DFT results

* hcp Co: revPBE spin moment of Co 1.73 μB [measured: ordered moment 1.72 μB (for Co, 0 K, neutron diffraction)]
* clausthalite (PbSe): LAK formation energy -0.69 eV per atom [measured: formation enthalpy -24.6 kcal/mol (clausthalite)]
* ε-TeI₄: BLYP (remark: it relaxed far from the starting structure) lattice constant a 28.427 Å, lattice constant c 19.836 Å [measured: a = 16.12, c = 11.2 Å (tetragonal, X-ray diffraction)]
* WTe2 in Pmn21: PBE+D3 (remark: the same as without the splitting, since it is a metal in PBE+D3) highest phonon at Γ with LO-TO splitting 234 cm⁻¹
* anti-ReO3 Cu₃N: r2SCANh highest phonon at Γ with LO-TO splitting 687 cm⁻¹, LO phonon at Γ 687 cm⁻¹
* D022 TiAl₃ in I4/mmm: PET-OMat (a learned potential that was trained on PBE), at its own relaxed structure and not DFT's volume 15.8 Å³ per atom
* K₂EuSiSe₅ in P2₁/c: DFT-PBEsol (remark: in its own antiferromagnetic order) net magnetic moment 0.00 μB per atom
* Rb₄Ge(P₂Se₆)₂ in Pca2₁: LAK volume 31.8 Å³ per atom [measured: volume 30.18 Å³/atom (293 K, diffraction)]
* monazite-type SrSeO₄: vdW-DF2 volume 15.6 Å³ per atom [measured: volume 14.52 Å³/atom (diffraction)]
* SmBiW₂O₉ in Pnma: rVV10 formation energy -2.50 eV per atom
* PbCuAsS₃ in Pmn2₁: revPBE+D3 lattice constant a 7.587 Å, lattice constant b 7.933 Å, lattice constant c 8.481 Å [measured: a = 7.634, b = 8.076, c = 8.737 Å (diffraction, on the paper's own axes)]
* GdScS3 in Pnma: revPBE+D3 (remark: in its own antiferromagnetic order) net magnetic moment 0.00 μB per atom
* zinc-blende InP in F-43m: LAK lattice constant a 5.982 Å [measured: a = 5.869 Å (cubic)]
* monoclinic NiP₂ in C2/c: B3LYP calculated band gap 1.84 eV [measured: optical gap 0.73 eV (298 K)]
* NaCl-type SrTe: PBE0 bulk modulus 34 GPa [measured: bulk modulus 40 GPa (powder, high-pressure X-ray diffraction)]
* rock-salt VN in Fm-3m: r2SCAN0 lattice constant a 4.196 Å [measured: a = 4.139 Å (face centred cubic)]